Simulation summary

Compound; Space group; Case; Method; Remark; Result; observed
Bi₄O₇; No. 2; -; HSE06; -; calculated VBM–CBM gap 2.4 eV; band gap 1.89 eV (optical gap quoted from earlier work)
RaMnS2; Cmcm; -; time-dependent r2SCAN; -; energy of the dominant peak in the electron energy-loss spectrum from time-dependent DFT 22.3 eV; -
TlYTe₄; No. 125; -; r2SCAN; -; ΔEf -0.8 eV atom⁻¹; -
Sr₆ScGa(BO₃)₆; No. 148; temperature: 300, mass of: Sc, mass: 88.9; Boltzmann equation in r2SCAN, with Sc's mass set to 88.9; -; "directionally averaged κL at room temperature from the r2SCAN phonon BTE with one element's mass altered 2.76 W/(m K); lattice thermal conductivity along the most conductive direction at room temperature (BTE, r2SCAN, atomic mass of one element changed) 3.16 W/(m K); smallest principal component of the lattice thermal conductivity tensor at room temperature from the Boltzmann transport equation with r²SCAN and a modified mass for one element 2.55 W/(m K); κL,max/κL,min at room temperature (r²SCAN, BTE, mass of one element modified) 1.24; direction-averaged κL at room temperature without isotope scattering (r2SCAN phonon BTE, modified atomic mass for one element) 2.77 W/(m K); average phonon linewidth-to-frequency ratio at room temperature from the r2SCAN Boltzmann transport equation with the mass of one element modified 2.23 %"; -
CrB-type SrSi; Cmcm; -; optB86b-vdW; -; calculated VBM–CBM gap 0.0 eV; -
AuAsO₄; No. 15; -; HSE06; -; calculated VBM–CBM gap 3.7 eV; -
W₆Ni₇; No. 166; -; r2SCAN; the magnetic order is undecided; magnetic moment 0.2 Bohr magnetons per atom; -
ZrCoGe2; Cmcm; -; r2SCAN+rVV10; -; magnetic moment 0.0 Bohr magnetons per atom; -
CuSbS; Pnma; -; r2SCAN+rVV10; -; bulk elastic modulus 67 GPa; -
NiAs-type magnesium telluride; -; -; r2SCAN+rVV10; -; r2SCAN Boltzmann-transport lattice thermal conductivity κl along the best-conducting direction at room temperature 3.75 W/(m K); -
Ti₄CN₃; No. 166; -; r2SCAN; -; magnetic moment 0.0 Bohr magnetons per atom; -
Th₃Si₂S; No. 71; -; r2SCAN; -; magnetic moment 0.0 Bohr magnetons per atom; -
K2TeO4; P21/c; -; G₀W₀@r2SCAN, before the exciton; -; calculated QP gap Eg (G₀W₀, no e–h interaction) 5.22 eV; -
TiGeO4; P-421m; -; r2SCAN; -; ΔEf -2.5 eV atom⁻¹; -
ZnFeCrO4; Imma; -; r2SCAN; -; "density ρ 5.37 g/cc; decomposition energy ΔEd (compound minus competing phases) 13 meV/atom; cohesive energy (E_coh) 4.95 eV atom⁻¹"; -
MgAlCrO₄; No. 74; -; r2SCAN+U; -; magnetic moment 0.0 Bohr magnetons per atom; -
Ca₂Sn₃O₈; No. 12; -; r2SCAN; -; bulk elastic modulus 122 GPa; -
SrCa₂AlN₃; No. 14; -; r2SCAN; -; calculated smallest direct band-gap energy Eg,dir 2.95 eV; -
Cu₂InAlTe₄; No. 82; -; r2SCAN+rVV10, quasi-harmonic to first order; -; "r2SCAN-calculated average linear thermal expansivity at room temperature 8.7 ppm/K; linear thermal expansivity α averaged from 300 K to 1000 K using the r2SCAN meta-GGA 9.1 ppm/K; average Grüneisen parameter at room temperature (r2SCAN) 1.02; thermal pressure coefficient αK_T at room temperature calculated with r²SCAN 1.41 MPa/K"; -
VFe₂AlB₄ (1 1 1); No. 47; -; r2SCAN; -; WF 4.8 eV; -
V₃Fe₄Ga; No. 166; -; OFR2; -; magnetic moment 0.0 Bohr magnetons per atom; -
Zr₅Ge₃; No. 193; -; r2SCAN+rVV10; -; "density ρ 7.10 g/cc; decomposition energy ΔEd (compound minus competing phases) -11 meV/atom; cohesive energy (E_coh) 6.16 eV atom⁻¹; density of states at the Fermi level 0.41 per eV per atom"; density 7.29 g/cm³ (Mn5Si3 type, x-ray density)
Ti₃C₂S; No. 194; -; r2SCAN+rVV10; -; "density ρ 4.76 g/cc; decomposition energy ΔEd (compound minus competing phases) -1 meV/atom; cohesive energy (E_coh) 6.86 eV atom⁻¹; density of states at the Fermi level 0.21 per eV per atom"; -
AuCu3-type YIn₃; No. 221; -; phonons alone in r2SCAN, at 300 K; -; "electron mean free path λ at room temperature (r2SCAN, with any SOC correction) 9.2 nm; phonon-limited electrical resistivity at room temperature (r2SCAN, including any spin-orbit correction) 13.45 micro-ohm cm"; -
CdZnSeS; No. 160; -; G₀W₀@r2SCAN (with r2SCAN's spin-orbit coupling added); -; "calculated G0W0+SOC direct band gap 1.86 eV; calculated direct QP gap minus fundamental QP gap (G_0W_0, SOC included) 0.00 eV"; -
Hf₆ON₂; No. 162; -; r2SCAN; -; V/N 15 Å³/atom; -
Zr3PbO; Cmcm; -; r2SCAN; -; V/N 19 Å³/atom; -
β-Sn; I41/amd; -; Meep, on r2SCAN; -; "extinction ratio of the wire-grid polariser at a wavelength of 193 nm 4.9 dB; wire-grid polarizer transmittance at 193 nm 27 %"; -
MgZn₂Se₃; No. 9; -; HSE06; -; "BTE-calculated a-axis lattice thermal conductivity κL at room temperature at the HSE06 level 11.94 W/(m K); κ_lat along the b axis at room temperature from the phonon Boltzmann equation in HSE06 10.69 W/(m K); phonon thermal conductivity along c at room temperature from Boltzmann transport calculations with the HSE06 hybrid functional 11.91 W/(m K); κ-weighted median phonon MFP (HSE06, BTE, 300 K) 151.2 nm; average isotopically pure lattice thermal conductivity at room temperature (BTE, HSE06) 11.87 W/(m K); 4-phonon scattering normalised by total scattering for heat-transporting modes at room temperature (phonon Boltzmann equation, HSE06 hybrid DFT) 13.6 %"; MgZn2Se3 (alloy, P63mc): thermal conductivity 2.287 W/(m K) (295 K, photopyroelectric calorimetry)
DyRuB₂ (0 1 1); No. 62; -; r2SCAN; -; E_surf 2.1 J/m2; -
Cd₂SnGeAs₄; No. 82; -; r2SCAN+rVV10; -; bulk elastic modulus 61 GPa; -
LiTlCdSe₃; No. 8; -; PBEsol, with the gap widened to HSE06's; -; "ε∞ (scissor-corrected to the HSE06 gap) 6.9; static dielectric constant ε0 with a scissor correction to the HSE06 gap 11.5"; -